## Sn2RuTaO6 (space group Pmm2)
AM05 results
formation energy: -1.61 eV per atom

## isoferroplatinum (Pt3Fe)
MS2 results
remark: not the ground state; doubtful: it includes the strain energy of another functional's geometry
formation energy: -0.21 eV per atom
observed: formation enthalpy = -82.78 kJ/mol (high-temperature direct synthesis calorimetry)